DFT results

We ran DFT (LDA) on hexagonal manganese diboride (P6/mmm) (uniaxial strain ε = -1.2% along [0001]) and found that its net magnetic moment is 0.00 μB per atom. As measured, unstrained MnB2 (AlB2 type, P6/mmm) has a saturation moment per atom of 0.0833 μB (bulk magnetic measurements).
When monoclinic CuMg<sub>2</sub>F<sub>8</sub> (C2/m) is calculated with DFT-PBEsol, the net magnetic moment is 0.09 μB per atom.
We ran DFT-r2SCAN on La2Fe2O3S2 (I4/mmm) (+2.4% uniaxial strain along [110]) and found that its net magnetic moment is 0.89 μB per atom.
When tetragonal CoRh<sub>2</sub>As (I4/mmm) is calculated with DFT-HSE06, the net magnetic moment is 0.65 μB per atom.
When monoclinic RuCs<sub>4</sub>O<sub>4</sub> (C2/m) is calculated with DFT-PBEsol, the net magnetic moment is 0.22 μB per atom.
When rhombohedral manganese tribromide (R-3) (collinear AFM, moments changing sign from one (10-10) plane to the next) is calculated with rev-vdW-DF2, the net magnetic moment is 0.00 μB per atom.
We ran DFT-PBEsol on monoclinic Ni<sub>6</sub>Fe<sub>5</sub>Si (C2/m) and found that its net magnetic moment is 1.24 μB per atom.
When tetragonal Co<sub>3</sub>Nb (I4/mmm) (6 GPa) is calculated with LAK (remark: doubtful: the cell isn't fully relaxed), the net magnetic moment is 0.89 μB per atom. In the lab, Co3Nb (C15, Fd-3m) at ambient pressure shows a saturation moment per atom of 0.128 μB.
When RhCo3Ni2Ga6 (I4/mmm) (-3% biaxial strain in the (110) plane) is calculated with DFT-HSE06, the net magnetic moment is 0.37 μB per atom.
When monoclinic Au<sub>4</sub>V (C2/m) (+3% (100) biaxial strain) is calculated with DFT (LDA), the net magnetic moment is 0.00 μB per atom. In the lab, unstrained Au4V (I4/m) shows a saturation moment per atom of 0.2013 μB (pulsed-field magnetization).
When YMnRh2 (P4/mmm) is calculated with r2SCAN+SOC, the net magnetic moment is 1.20 μB per atom.
We ran DFT-HSE06 on monoclinic Ga<sub>3</sub>Co<sub>6</sub>Fe (P2<sub>1</sub>/m) and found that its net magnetic moment is 1.21 μB per atom.
When tetragonal VIn<sub>2</sub>Cl<sub>5</sub>Br (I4mm) is calculated with vdW-DF2, the net magnetic moment is 0.11 μB per atom.
We ran rSCAN on rhombohedral Mn<sub>2</sub>Ag<sub>2</sub>MgO<sub>6</sub> (R-3) and found that its net magnetic moment is 0.55 μB per atom.
When tetragonal VPb<sub>2</sub>O<sub>4</sub> (I4/mmm) is calculated with optB86b-vdW, the net magnetic moment is 0.14 μB per atom.
We ran DFT-r2SCAN on trigonal Ni<sub>4</sub>Co<sub>5</sub>Rh (P3m1) (-2.25% (0001) biaxial strain) and found that its net magnetic moment is 1.21 μB per atom.